r²SCAN run on In2AlAsSb2 (11-20) in P3m1, 9.0 Å film finished: conduction band minimum below the vacuum level = 3.85 eV
GGA-PBE run on Pb4SnSe5 (1 0 0) in I4/mmm, 4.4 Å film finished: conduction band minimum below the vacuum level = 3.32 eV
r²SCAN run on rock-salt YN in Fm-3m, (001) surface, 14.6 Å film finished: conduction band minimum below the vacuum level = 2.74 eV
GGA-PBEsol run on zinc-blende Si0.5Ge0.5 (1 1 0), 3.9 Å film, hydrogen-capped finished: conduction band minimum below the vacuum level = 2.87 eV
PBEsol+D3(BJ) run on wurtzite GaP in P63mc, (11-20) surface, 7.7 Å film finished: conduction band minimum below the vacuum level = 3.90 eV; vs experiment: GaP (cubic, F-43m): electron affinity = 3.8 eV
GGA-PBEsol run on LiAlS2 (11-20) in P3m1, 9.4 Å film finished: conduction band minimum below the vacuum level = 3.75 eV
GGA-PBE run on InScN2 in P3m1, (11-20) surface, 5.3 Å film finished: conduction band minimum below the vacuum level = 3.50 eV
vdW-DF-C09 run on LaCuOSe (1 0 0) in P4/nmm, 6.0 Å film finished: conduction band minimum below the vacuum level = 2.25 eV
LDA run on rock-salt RbCl (0 0 1) in Fm-3m, 6.5 Å film finished: conduction band minimum below the vacuum level = 1.59 eV; vs experiment: RbCl (Fm-3m): electron affinity = 0.5 eV (film, photoelectric yield with synchrotron radiation)
LDA run on B3AlP2As2 in Cm, (010) surface, 3.4 Å film finished: conduction band minimum below the vacuum level = 4.26 eV
PBE0@PBE run on NaNbO3 in R3c, (11-20) surface, 11.0 Å film finished: conduction band minimum below the vacuum level = 2.85 eV
GGA-PBEsol run on KAlMo2O8 (10-10) in P-3m1, 9.7 Å film finished: conduction band minimum below the vacuum level = 5.78 eV
GGA-PBEsol run on MgLa2TiO6 in P21/c, (010) surface, 11.1 Å film finished: conduction band minimum below the vacuum level = 2.87 eV
GGA-PBEsol run on CrSiTe3, ultrathin sheet finished: conduction band minimum below the vacuum level = 4.57 eV
r2SCAN+rVV10 run on TaVO5 (0 1 0) in P21/m, 5.6 Å film finished: conduction band minimum below the vacuum level = 4.80 eV
rev-vdW-DF2 run on Ge2Bi2Se5 in P-3m1, ultrathin sheet, 1 layer finished: conduction band minimum below the vacuum level = 5.02 eV
GGA-PBE run on ordered Ge0.5Si0.5O2 (0 1 0) in Cmmm, 15.3 Å film finished: conduction band minimum below the vacuum level = 5.91 eV
GGA-PBE run on MgZn2S2Se (11-20) in P3m1, 5.9 Å film finished: conduction band minimum below the vacuum level = 3.53 eV
HSE06@PBE run on ordered Hf0.5Zr0.5O2 (0 1 0) in Pmmn, 7.2 Å film finished: conduction band minimum below the vacuum level = 1.70 eV
GGA-PBEsol run on LiGaTe2 (11-20) in R3m, 8.7 Å film finished: conduction band minimum below the vacuum level = 4.25 eV
GGA-PBEsol run on M'-YTaO4 (0 1 0), 16.3 Å film finished: conduction band minimum below the vacuum level = 3.58 eV
GGA-PBE run on akimotoite (MgSiO3) in R-3, (10-11) surface, 15.6 Å film finished: conduction band minimum below the vacuum level = 1.97 eV
GGA-PBEsol run on Sc2YN3 (1 1 0) in I4/mmm, 4.6 Å film finished: conduction band minimum below the vacuum level = 2.69 eV
RPBE run on In6Te5S, ultrathin sheet (remark: doubtful) finished: conduction band minimum below the vacuum level = 3.56 eV
PBE0@PBE run on Cd2ZnS2Se (11-20) in P3m1, 4.1 Å film finished: conduction band minimum below the vacuum level = 3.19 eV
GGA-PBE run on beta-Ge3N4 (0001), 4.7 Å film finished: conduction band minimum below the vacuum level = 5.77 eV
rSCAN run on Ge2Sc2SeTe4 (0 1 0) in Cm, 11.5 Å film finished: conduction band minimum below the vacuum level = 3.84 eV
GGA-PBE run on SiO2 (1 0 0) in P21, 13.1 Å film finished: conduction band minimum below the vacuum level = 4.68 eV; vs experiment: SiO2 (amorphous): electron affinity = 0.9 eV (300 K, approximate)
PBE0@PBE run on YF3 (10-10) in P-3m1, 6.8 Å film finished: conduction band minimum below the vacuum level = 1.01 eV
PW91 run on AlAs (1 1 0), 14.2 Å film finished: conduction band minimum below the vacuum level = 4.46 eV; vs experiment: AlAs (F-43m): electron affinity = 3.5 eV (300 K)
GGA-PBEsol run on ordered PbSe0.5Te0.5 (11-20) in R-3m, 8.9 Å film finished: conduction band minimum below the vacuum level = 3.86 eV
HSEsol run on Y3AlN4 in R-3m, (11-20) surface, 8.3 Å film finished: conduction band minimum below the vacuum level = 1.99 eV